[GGA-PBEsol] orthorhombic Mn2SeTe (Pmmn), +2% biaxial strain in the (001) plane (remark: not the ground state): net moment = 2.14 μB/atom
[r²SCAN] monoclinic In4N3P (Cm): reflectance at 589 nm = 23.89 %, refractive index at 589 nm = 2.830, extinction coefficient at 589 nm = 0.451, refractive index at 193 nm = 2.125, extinction coefficient at 193 nm = 1.611
[PET-OMat-S (machine-learned potential)] Zr3Ru2Cu (Cmmm): bulk modulus = 154 GPa
[r²SCAN] tetragonal CeCoGeH (P4/nmm), -0.8% biaxial strain in the (110) plane: volume = 14.5 Å³/atom; vs expt.: unstrained CeCoGeH (P4/nmm): volume = 15.78 Å³/atom (diffraction)
[MACE-MPA-0 (machine-learned potential)] trigonal Ta3Cr2Mo4 (P-3m1): volume = 15.6 Å³/atom
[HSE06] tetragonal Ni2AuCuIn8 (P422), +2.25% shear strain between [001] and [110]: density of states within about 0.4 eV of the Fermi level = 0.355 states/eV per atom, energy relative to the unstrained cell = 0.362 meV/atom, shear stress = 0.305 GPa
[LDA] tetragonal Cs2MnF5 (P4/mmm), +1% biaxial strain in the (001) plane (remark: not the ground state): volume = 19.8 Å³/atom
[PET-MAD-S 1.6 (machine-learned potential)] rhombohedral SbGa4NAs4 (R3m): energy of formation = -0.18 eV/atom
[HSE06+D3] tetragonal CS2 (P42/mnm): volume = 31.0 Å³/atom
[TM] triclinic KHSO3 (P-1) (remark: doubtful): hole mass (harmonic mean over directions) = 4.538 m_e
[HSE06] orthorhombic Ga4AlAs3Sb2 (Imm2), at 2 GPa: calculated smallest direct gap = 1.135 eV
[r²SCAN+rVV10] rhombohedral CdMn3Se2Te2 (R3m) (remark: not the ground state): net moment = 1.88 μB/atom
[rev-vdW-DF2] trigonal Mg2In2S3Te2 (P-3m1): mean electron mass = 0.30 m_e
[AM05] orthorhombic MoIrCo5Al (Amm2), -1.5% biaxial strain in the (100) plane (remark: doubtful: the average over energy may be far from the value at the Fermi level itself, and can even change the other way): density of states within about 0.2 eV of the Fermi level = 1.188 states/eV per atom
[GGA-PBEsol] KLi3Ta4O12 (Im-3): shear modulus (Hill average) = 114.6 GPa, Young's modulus (Hill average) = 270.0 GPa, elastic constant C11 = 361.4 GPa, elastic constant C12 = 29.22 GPa, elastic constant C44 = 89.02 GPa
[GGA-PBEsol] monoclinic W3CrO12 (Cm), +3% biaxial strain in the (001) plane: energy relative to the unstrained cell = 11.42 meV/atom, mean in-plane stress, positive in tension = 5.004 GPa